At the HSE06 level, NaReO4 (space group I4_1/amd) shows a computed energy gap of 5.80 eV.

According to r2SCAN, CrO(OH)2 (space group P1) has a computed energy gap of 0.00 eV.

As measured, Al2O3 (phase not stated) has a band gap of 8.7 eV (approximate value). At the HSE06 level, Rh2O3(II)-type Al2O3 shows a computed energy gap of 7.57 eV.

According to HSE06, MgCdS2 (space group Pmc2_1) has a computed energy gap of 3.30 eV.

At the HSE06 level, CsAg3S2 (space group P-3m1) shows a computed energy gap of 2.90 eV.

At the DD-r²SCANH with spin-orbit coupling level, BaBe(BF4)F3 (space group P21) shows a computed energy gap of 14.28 eV.

In the lab, Bi2OS2 (P4/nmm) shows a band gap of 0.99 eV (tetragonal layered, CeOBiS2 type, powder, diffuse reflectance). At the G0W0 with spin-orbit coupling level, Bi2OS2 (space group P4/nmm) shows a computed energy gap of 0.77 eV.

At the HSE06+D3 level, NHCl4 (space group P-1) shows a computed energy gap of 3.92 eV.